Computed values

Q: What does PET-MAD-S 1.6 (machine-learned potential) give for V<sub>3</sub>B<sub>4</sub> (Immm)?
A: The average volume per atom is 8 Å³/atom.
As measured, V3B4 (Immm) has a volume of 8.52 Å³/atom (diffraction).

Q: What does HSEsol give for ordered Mg<sub>0.25</sub>Hg<sub>0.75</sub>Se<sub>0.75</sub>Te<sub>0.25</sub> (Amm2)?
A: The calculated E<sub>gap</sub> is 0.3 eV.

Q: What does hybrid DFT (HSE06) give for PtNiCu<sub>3</sub>Al<sub>5</sub> (P4mm)?
A: The density of states within about 0.2 eV of the Fermi energy is 0.187 states/eV per atom.

Task: estimate the DFT (PBEsol) result for Cd<sub>2</sub>HgSSe<sub>2</sub> (Cmc2<sub>1</sub>) (remark: doubtful: the gap is so narrow that the bands may be inverted).
Answer: hole effective mass (harmonic mean over directions) 0.133 mₑ

Q: What does DFT (PBEsol) give for Cs<sub>2</sub>ZnSi (Cmcm) (-2% biaxial strain in the (001) plane)?
A: The hole effective mass (harmonic mean over directions) is 0.411 mₑ, the strain energy is 2.630 meV atom⁻¹ and the average in-plane stress (tensile positive) is -0.612 GPa.

Task: estimate the DFT (r2SCAN) result for W6Ni7 (R-3m) (+1.5% biaxial strain in the (0001) plane).
Answer: strain perpendicular to the (0001) plane -0.981 %

Task: estimate the MACE-MPA-0 (machine-learned potential) result for HfNbC<sub>2</sub> (P4/mmm).
Answer: average volume per atom 12 Å³/atom

Q: What does RPA@r2SCAN give for Ta<sub>2</sub>Mn<sub>3</sub>Co (R-3m)?
A: The heat of formation is -0.2 eV/atom.

Q: What does DFT (r2SCAN) give for Ti4CoNi3 (P-1) (P-1 order with 38% unlike pairs)?
A: The heat of formation is -0.4 eV/atom.

Task: estimate the AM05 result for wolframite-type InNbO<sub>4</sub> (+2% biaxial strain in the (001) plane).
Answer: calculated E<sub>gap</sub> 3.0 eV

Task: estimate the PET-OMat-S (machine-learned potential) result for ordered Ge<sub>0.5</sub>Sn<sub>0.5</sub>S<sub>0.25</sub>Te<sub>0.75</sub> (P4mm).
Answer: heat of formation -0.2 eV/atom

Q: What does SevenNet-0 (machine-learned potential) give for RuNi3Al4 (P4/mmm) (remark: without LO-TO splitting)?
A: The ω<sub>max</sub>(Γ) is 372 cm⁻¹.